rocksaline MgMoN2, biaxial ε_∥ = +1.5%, (0001) plane
functional: PBE0@PBE
theoretical smallest direct gap: 2.898 eV

MgCd2Hg2S5 (No. 160), pressure: 2 GPa
functional: HSE06
theoretical smallest direct gap: 1.487 eV

CaAl2S4 (I422)
functional: GW (G0W0@HSE06)
theoretical smallest direct gap: 5.732 eV
measured: CaAl2S4 (Fddd): optical gap = 4.83 eV (at 13 K, by optical absorption, on a single crystal)

Al5GaSb5As (No. 1)
functional: RS-DDH+SOC
theoretical smallest direct gap: 1.340 eV

Ba2MgSeO6 (No. 225), biaxial ε_∥ = -1.2%, (001) plane
functional: PBEsol
theoretical smallest direct gap: 0.868 eV

SnBi4S7 (No. 8)
functional: r2SCAN
theoretical smallest direct gap: 0.690 eV

Pb3Y2MoO9 (P-3m1)
functional: HSE06
theoretical smallest direct gap: 3.461 eV

Mg6Zn3HgS2Te8 (No. 8), under biaxial strain of +2% in the (100) plane, other dimensions fixed
functional: DD-r2SCANH+SOC
theoretical smallest direct gap: 1.752 eV